Relaxed structures from a DFT study of interstitial N in YOF (R-3m)

They can include metastable forms and reference structures, such as a clean host or a free molecule. Learned potentials proposed many of the starting structures, and made any amorphous part.

A periodic cell (F22NO22Y22, charge +3), relaxed in r2SCAN with forces of up to 0.29 eV/Å left:
67
Lattice="7.5924 -6.5752 0 -7.5924 -2.1917 6.2998 -1.8981 -7.6711 -6.2998" pbc="T T T"
F -0.113 -8.763 -5.68
F 2.094 -11.948 -5.447
Y 1.741 -9.767 -4.679
Y 3.802 -13.264 -4.576
Y -1.954 -9.866 -4.582
O -0.027 -10.913 -4.069
O 1.852 -7.687 -4.023
O -1.896 -7.649 -4
O 3.933 -10.625 -3.902
N 4.229 -9.581 -3.183
O 5.282 -9.835 -2.454
O 0.03 -13.125 -2.326
O 1.949 -9.969 -2.304
O -5.746 -9.869 -2.269
O -1.928 -9.83 -2.329
O 0.045 -6.571 -2.267
O -3.842 -6.498 -2.326
Y -3.835 -10.924 -1.768
Y -0.021 -10.922 -1.843
Y -5.736 -7.71 -1.727
Y -1.888 -7.664 -1.733
Y 1.937 -7.722 -1.741
Y 5.702 -7.514 -1.714
Y 0.138 -4.476 -1.64
Y 3.567 -11.164 -1.334
F -0.222 -2.311 -0.871
F -1.827 -12.011 -0.822
F 0.006 -8.761 -0.756
F -5.727 -12.044 -0.674
F -3.816 -8.707 -0.696
F -1.921 -5.322 -0.724
F 1.815 -12.176 -0.571
F 3.822 -8.857 -0.612
F -7.64 -8.703 -0.64
F 1.99 -5.462 -0.64
F -3.744 -10.984 0.601
F 0.122 -10.884 0.571
F -2.015 -14.118 0.727
F 1.902 -7.679 0.661
F -1.88 -7.632 0.658
F 5.717 -7.631 0.67
F 0.026 -4.389 0.681
F -5.723 -7.682 0.787
F -3.848 -4.461 0.829
Y -1.614 -11.916 1.34
Y -3.8 -8.78 1.725
Y 0.043 -8.711 1.708
Y 1.931 -5.476 1.736
Y 3.759 -8.774 1.757
Y -7.618 -8.728 1.759
Y -1.865 -5.487 1.775
Y -5.675 -5.516 1.855
O -1.824 -9.904 2.262
O 1.869 -9.878 2.313
O -3.766 -6.609 2.333
O 0.036 -6.553 2.287
O 3.814 -6.608 2.289
O -1.929 -3.279 2.266
O -7.669 -6.478 2.377
O -3.792 -8.78 4.003
O -0.014 -8.721 4.004
O -1.876 -5.456 4.022
O -5.668 -5.505 4.071
Y 0.028 -6.552 4.534
Y -3.747 -6.561 4.577
Y -5.733 -3.28 4.555
F -1.902 -7.658 5.622

A periodic cell (F44NO44Y44, charge +3), relaxed in r2SCAN with forces of up to 0.15 eV/Å left:
133
Lattice="-1.8981 -1.0959 12.5995 -11.3886 2.1917 -6.2998 3.7962 -10.9587 -6.2998" pbc="T T T"
O -7.602 -8.765 -10.301
O -5.692 -7.677 -8.582
O -7.596 -4.386 -8.575
Y -3.81 -8.798 -8.051
Y -7.579 -8.768 -8.028
Y -5.704 -5.496 -8.011
F -1.892 -9.887 -6.989
F -3.805 -6.611 -6.961
F -9.488 -3.294 -6.986
F -7.515 -6.531 -6.909
F -9.596 1.049 -5.687
F -7.593 -8.761 -5.601
F -3.789 -8.79 -5.603
F -0.01 -8.743 -5.604
F -9.494 -5.478 -5.611
F -2.036 -5.372 -5.552
F -7.626 -2.182 -5.62
F -5.504 -5.376 -5.422
Y -1.882 -9.893 -4.562
Y -3.804 -6.742 -4.602
Y -0.001 -6.588 -4.552
Y -9.532 -3.288 -4.554
Y -5.855 -3.211 -4.626
Y -7.618 0.009 -4.576
Y 1.905 -9.842 -4.537
Y -7.597 -6.568 -4.546
O -5.7 -7.714 -4.007
O -1.904 -7.674 -3.999
O 1.879 -7.654 -3.991
O -7.62 -4.357 -4.012
O -9.499 -1.097 -4.016
O -5.705 -1.107 -4.016
O -3.654 -4.067 -3.881
N -3.36 -3.018 -3.17
O -2.305 -3.263 -2.448
O -5.714 -9.894 -2.293
O -1.895 -9.854 -2.285
O 1.922 -9.841 -2.261
O -7.597 -6.56 -2.288
O -0.007 -6.579 -2.279
O -3.857 -6.501 -2.325
O -5.666 -3.397 -2.277
O -9.511 -3.296 -2.293
O -11.371 0.007 -2.32
O -7.576 -0.027 -2.295
O -3.791 0.003 -2.303
Y -5.751 -7.739 -1.731
Y -1.9 -7.693 -1.731
Y 1.917 -7.686 -1.71
Y -9.503 -7.629 -1.718
Y 0.133 -4.466 -1.686
Y -7.669 -4.387 -1.715
Y -9.485 -1.101 -1.742
Y -5.691 -1.104 -1.732
Y -1.894 -0.917 -1.68
Y -4.046 -4.585 -1.328
F -0.223 -2.322 -0.891
F -7.604 -8.769 -0.692
F -0.018 -8.763 -0.673
F -3.813 -8.732 -0.721
F -9.516 -5.46 -0.668
F -1.935 -5.309 -0.74
F -7.568 -2.212 -0.709
F -9.489 1.078 -0.681
F -5.806 -5.583 -0.569
F -3.765 -2.272 -0.625
F -1.921 -7.606 0.645
F 0.01 -10.981 0.717
F -9.501 -7.659 0.691
F -5.713 -7.709 0.712
F -7.603 -4.386 0.698
F 0.013 -4.393 0.668
F -9.485 -1.116 0.685
F -5.674 -1.107 0.68
F -1.879 -1.054 0.663
F -3.854 -4.447 0.826
Y -7.614 -8.773 1.74
Y -3.823 -8.785 1.721
Y -0.013 -8.764 1.74
Y -11.321 -2.192 1.738
Y -7.58 -2.198 1.727
Y -0.003 -2.18 1.727
Y -9.494 1.054 1.727
Y -9.502 -5.482 1.754
Y -5.751 -5.514 1.834
Y -1.891 -5.5 1.77
Y -3.804 -2.162 1.764
O -1.896 -3.28 2.247
O -5.731 -9.892 2.273
O -1.909 -9.866 2.275
O 1.901 -9.831 2.304
O -7.621 -6.59 2.333
O -3.816 -6.602 2.308
O -0.012 -6.583 2.297
O -9.477 -3.29 2.298
O -5.701 -3.293 2.299
O -11.401 -0.014 2.299
O -7.584 -0.009 2.294
O -3.779 0.011 2.306
O -3.821 -8.787 3.997
O -0.032 -8.755 4.022
O -1.897 -5.482 3.994
O -11.366 -2.214 4.022
O -7.589 -2.191 4.01
O -3.786 -2.177 4.011
O -5.712 -5.485 4.063
Y -3.81 -6.611 4.535
Y -5.705 -3.261 4.544
Y -1.854 -3.259 4.476
Y -1.929 -9.841 4.562
Y -0.021 -6.569 4.58
Y -9.462 -3.288 4.56
Y -11.393 -0.008 4.556
Y -7.591 -0.005 4.566
Y -3.783 0.009 4.585
F -3.723 -4.373 5.484
F -0.02 -10.922 5.619
F -7.624 -4.385 5.647
F 0.013 -4.402 5.606
F -9.498 -1.094 5.62
F -5.687 -1.098 5.625
F -1.888 -1.077 5.602
F -1.976 -7.632 5.657
F -5.634 -3.344 6.927
F -1.773 -3.23 6.879
F -0.052 -6.558 7.03
F -7.589 -0.004 6.982
Y -3.508 -4.262 7.639
Y -5.693 -1.098 8.021
Y -1.855 -1.031 8.027
O -1.953 -5.393 8.641
O -3.715 -2.261 8.585
O -1.909 -1.053 10.317
